* N4Sc4Zr (space group Cm): r²SCAN volume per atom 12.9 Å³ per atom
* Pm3CO2 (space group C2/c): r²SCAN volume per atom 16.5 Å³ per atom
* CuSi2Zr2 (space group C2/m): r²SCAN volume per atom 16.3 Å³ per atom
* CuSb3Sn2 (space group P3m1): r2SCAN+rVV10 volume per atom 27.5 Å³ per atom
* Sr2AsBr (space group R-3m): r2SCAN+rVV10 volume per atom 32.5 Å³ per atom
* GeSc4Te4 (space group C2/m): r2SCAN0 volume per atom 26.9 Å³ per atom
* ordered Mg0.5Cd0.25Zn0.25O (space group Pmn2_1): r²SCAN volume per atom 12.8 Å³ per atom
* Mg3BiSb (space group P3m1): r²SCAN volume per atom 27.0 Å³ per atom
* LiFeGe2O6 (space group C2/c): r2SCAN+U volume per atom 11.4 Å³ per atom [experiment: LiFeGe2O6 (P21/c): volume = 11.13 Å³/atom (diffraction)]
* Bi2TeS5 (space group Cmcm): r2SCAN+D4 volume per atom 30.6 Å³ per atom
* ordered Al2CSe0.5S0.5 (space group P3m1): r²SCAN volume per atom 16.5 Å³ per atom
* Cs2ORb4 (space group I4/mmm): r²SCAN volume per atom 76.2 Å³ per atom
* Al4S2Se3 (space group C2/m): r2SCAN+rVV10 volume per atom 19.4 Å³ per atom
* Cu2O2Sr (space group I4_1/amd): r2SCANh volume per atom 14.6 Å³ per atom
* In2S3 (space group Imm2): HSE06 volume per atom 27.3 Å³ per atom [experiment: In2S3 (R-3c): volume = 21.83 Å³/atom (diffraction)]
* Al3Ba3N5 (space group C2/c): r²SCAN volume per atom 16.9 Å³ per atom